Calculated properties

compound	symmetry	case	measured	method	remark	result
WC-type NbN	-	(11-20) facet, slab thickness = 4.4 Å	NbN (phase not stated): work function = 3.92 eV	PBE	-	work function φ 3.77 eV
indium gallium arsenide (In2GaAs3)	No. 119	(100) facet, slab thickness = 8.4 Å	-	LDA	doubtful: it includes the strain energy of another functional's geometry	surface energy 0.66 J/m2
barium strontium niobium oxide (BaSrNb2O6)	No. 123	neutral O monovacancy (site 2 of 3), 30-atom cell, μ_i = μ_i(pure element)	-	PBE	-	E_form 5.97 eV
magnesium cadmium zinc sulfide (MgCdZn3S5)	No. 160	-	-	PET-OMat-S (machine-learned potential)	without LO-TO splitting	highest optical phonon frequency at Γ 377 1/cm
tantalum niobium nitride (Ta3NbN4)	No. 5	-	-	PBE	doubtful	CBM effective mass 0.47 m_e
3C-Ag	-	-	volume = 17.06 Å³/atom (diffraction)	PET-MAD-S 1.6 (machine-learned potential)	-	cell volume per atom 17.5 Å3/atom
ferroelectric LiNbO3	R3c	-	volume = 10.55 Å³/atom (diffraction)	SevenNet-l3i5 (machine-learned potential)	-	cell volume per atom 11.1 Å3/atom
Zn2STe	P3m1	(11-20) surface, 8.1 Å film	-	PBEsol	-	avg. NN distance r_NN 2.354 Å; distance between the top and bottom atomic planes of the slab 6.999 Å; shortest interatomic distance 2.246 Å
HfSSe	No. 164	neutral Se monovacancy, 24-atom cell, μ_i = μ_i(pure element)	-	PBE+D3(BJ)	doubtful	E_form 3.65 eV
GeSi2N4	No. 9	neutral interstitial Li, 28-atom cell, μ_i = μ_i(pure element)	-	revPBE	doubtful: it includes the strain energy of another functional's geometry	E_form 4.04 eV
Ge3Si3N8	P-6	O substituting for N (next to 1 Ge and 2 Si), 1 in 24	-	PBE	-	substitution energy -0.11 eV
HfSTe	No. 156	2D form, number of layers: 4	-	rev-vdW-DF2	-	cleavage energy E_cl 0.40 J/m2